Task: estimate the r2SCAN result for Heusler InTiNi2.
Answer: magnetic moment 0.00 μB/atom

Task: estimate the r2SCAN result for BaCdSb in C2/m.
Answer: magnetic moment 0.00 μB/atom

Task: estimate the r2SCAN+rVV10 result for orthorhombic silver lead phosphide (Ag2PbP2) in Cmcm, #63.
Answer: magnetic moment 0.00 μB/atom

Q: What does PBE give for tetragonal yttrium iridium boride (YIr4B4) in P42/n, #86?
A: The magnetic moment is 0.00 μB/atom.

Q: What does r2SCAN+rVV10 give for Ni(IO3)2 in P21?
A: The magnetic moment is 0.00 μB/atom.

Q: What does r2SCAN+U give for monoclinic barium iron oxide (Ba3FeO5) in Cm, #8 (remark: the magnetic order is undecided)?
A: The magnetic moment is 0.44 μB/atom.

Q: What does r2SCAN+rVV10 give for AlRhO2(OH)2 in Pm?
A: The magnetic moment is 0.00 μB/atom.

Q: What does r2SCAN give for monoclinic intermetallic CoNi14In7 in C2/m, #12 (remark: the magnetic order is undecided)?
A: The magnetic moment is 0.29 μB/atom.

Q: What does r2SCAN give for inverse Heusler NiFe2Si?
A: The magnetic moment is 1.36 μB/atom.
Experimentally, NiFe2Si (F-43m) has a saturation moment per atom of 1.025 μB (inverse Heusler, Hg2CuTi type, SQUID magnetometry).

Task: estimate the r2SCAN result for hexagonal intermetallic ScZnGa in P63mc, #186.
Answer: magnetic moment 0.00 μB/atom

Q: What does r2SCAN give for orthorhombic calcium niobium oxide (CaNb3O6) in Immm, #71?
A: The magnetic moment is 0.00 μB/atom.

Task: estimate the PBE result for BaPdSn3 in I4mm.
Answer: magnetic moment 0.00 μB/atom

Q: What does r2SCAN give for orthorhombic lithium iron hydride (Li2FeH7) in Fmm2, #42?
A: The magnetic moment is 0.00 μB/atom.

Q: What does r2SCAN+rVV10 give for trigonal TlSbO3 in P-31c, #163?
A: The magnetic moment is 0.00 μB/atom.

Task: estimate the r2SCAN result for trigonal intermetallic TiNi in P-3, #147 (remark: the magnetic order is undecided).
Answer: magnetic moment 0.00 μB/atom

Q: What does r2SCANh give for tetragonal Na3SbS4 in P-421c?
A: The magnetic moment is 0.00 μB/atom.